Task: estimate the r²SCAN result for rhombohedral intermetallic MgZr3Ni8 (R3m, rhombohedral).
Answer: energy width of the hyperbolic regime 0.00 eV, C* value in CIELAB colour space 4, CIE L* 82, CIE a* 1, CIELAB yellow-blue coordinate b* 4 and lowest of the three principal plasma energies 1.97 eV

Q: What does r²SCAN give for a (010)-oriented orthorhombic sodium cobalt platinum oxide NaCoPtO4 surface (Pmmn, orthorhombic) (spin-restricted)?
A: The surface formation energy is 0.57 J/m².

Q: What does r2SCAN+rVV10 give for the (11-20) surface of HfNb5 (P-3m1)?
A: The surface formation energy is 2.38 J/m².

Q: What does GGA-PBEsol give for cubic FeBaO3 (Pm-3m, cubic)?
A: The average phonon-limited current spin polarization is 5 %, the maximum current spin polarization in any direction (electron–phonon scattering only) is 5 %, the magnitude of the average transport spin polarization (electron–phonon scattering only) is 5 % and the lowest principal resistivity ρ_min at room temperature (phonon scattering only) is 84.36 uOhm cm.

Task: estimate the r2SCAN+U with the gap of HSE06, with independent particles result for trigonal nickel palladium platinum oxide Ni3PdPt2O9 (P-3, trigonal).
Answer: extinction coefficient k of the film at 248 nm 1.58 and film refractive index at 248 nm 2.77

Task: estimate the r2SCAN+rVV10 result for orthorhombic molybdenum oxide MoO3 (Pmc21, orthorhombic).
Answer: volume per atom 14.1 Å^3/atom
As measured, MoO3 (Pnma) has a volume of 12.68 Å³/atom (diffraction).

Task: estimate the r²SCAN result for a (120)-oriented orthorhombic HgCu2SiTe4 surface (Pmn21, orthorhombic).
Answer: surface formation energy 0.28 J/m²

Q: What does r²SCAN give for cubic Hf3N4?
A: The G is 117 GPa and the Young's modulus is 297 GPa.

Q: What does r2SCAN+rVV10 give for TlCuZrSe3 (Cmcm)?
A: The theoretical density is 7.04 g/cc, the energy above the convex hull of competing phases is -24 meV/atom and the cohesive energy is 4.45 eV per atom.

Task: estimate the Boltzmann equation in the hybrid HSE06 result for monoclinic barium yttrium gallium oxide Ba2YGaO5 (P21/c, monoclinic) (temperature: 300).
Answer: average lattice thermal conductivity at room temperature from the Boltzmann transport equation (HSE06) 1.84 W m⁻¹ K⁻¹, lowest directional lattice thermal conductivity at room temperature from the Boltzmann transport equation with HSE06 1.61 W m⁻¹ K⁻¹, κL anisotropy (max/min) at room temperature from the HSE06 phonon BTE 1.30, HSE06 average phonon linewidth-to-frequency ratio at room temperature 3.9 % and fractional contribution of the wave-like channel to κph at room temperature (BTE, HSE06 force constants) 24.88 %

Q: What does HSE give for monoclinic BeLaB3O7 (Pc, monoclinic)?
A: The calculated E_gap is 7.31 eV.

Q: What does Boltzmann equation in PET-MAD, on a structure that the potential relaxed and DFT didn't give for LaZnPO (P4/nmm) (temperature: 300)?
A: The wave-like tunneling fraction of κL at room temperature from the Boltzmann transport equation with a machine learning potential is 1.49 %, the 4-phonon scattering normalised by total scattering for heat-transporting modes at room temperature (phonon Boltzmann equation, MLFF) is 6.8 %, the κ-weighted median phonon MFP (MLIP, BTE, 300 K) is 27.6 nm, the 300 K lattice thermal conductivity (LTC) along a from the Peierls–Boltzmann equation using a machine-learned potential is 10.15 W m⁻¹ K⁻¹, the bb component of the lattice thermal conductivity tensor at room temperature (BTE with MLIP force constants) is 10.15 W m⁻¹ K⁻¹ and the c-axis lattice thermal conductivity at room temperature from the Boltzmann transport equation with a machine-learned potential is 3.50 W m⁻¹ K⁻¹.

Q: What does r2SCAN+rVV10 give for monoclinic sodium bismuth sulfide NaBi3S4 (C2/m, monoclinic)?
A: The calculated E_gap is 0.00 eV.

Q: What does r2SCAN+rVV10 give for triclinic lead molybdenum rhenium selenide PbMo4Re2Se8 (P-1, triclinic)?
A: The formation energy from the elements is -0.58 eV per atom.

Q: What does isotropic Eliashberg theory in r2SCAN give for hexagonal Ti4SiN3 (P63/mmc, hexagonal)?
A: The isotropic Eliashberg Tc (r2SCAN) is 6.7 K.

Task: estimate the r2SCANh result for Ga2Al5P5S3 (Pmc21).
Answer: volume per atom 21.1 Å^3/atom

Q: What does r2SCAN's bands fitted to HSE06's (with spin-orbit coupling) give for rhombohedral beryllium nitride Be3N2 (R3m, rhombohedral) (temperature: 300, bands: hse06, carriers: electrons, doping: 19)?
A: The band gap used in the calculation (HSE06 with spin-orbit coupling) is 4.02 eV.

Q: What does PBE0 give for trigonal Ba3Si6O6C3N10 (P3, trigonal)?
A: The static εr is 7.4.

Task: estimate the r²SCAN result for orthorhombic hafnium titanium oxide HfTi2O6 (Pbcn, orthorhombic).
Answer: B0 174 GPa

Q: What does linear response in r2SCAN give for monoclinic zirconium oxide Zr5O2 (C2/c, monoclinic)?
A: The electron-phonon coupling parameter λel-ph is 0.29.

Task: estimate the r2SCAN+rVV10 result for orthorhombic YLa3Sb4Te4 (Pmm2, orthorhombic).
Answer: calculated E_gap 0.00 eV

Q: What does PBEsol, for the best-conducting or the mean polarisation give for Ge3Te2Cl6 (P-3) (wavelength: 555, thickness: 200) (remark: above a zero of ε1 at 1.19 eV that is too damped to count)?
A: The Epl of the lowest plasmon mode (best-conducting or average polarization) is 7.09 eV.

Q: What does HSE give for hexagonal aluminum sulfide AlS (P63/mmc, hexagonal)?
A: The formation energy from the elements is -1.00 eV per atom.

Q: What does the bands' velocities (r2SCAN, with PBEsol's spin-orbit correction) give for hexagonal intermetallic CsHf3Bi5 (P6/mmm, hexagonal) (spin-orbit: if heavy)?
A: The r2SCAN plasma energy including any spin-orbit correction is 3.41 eV.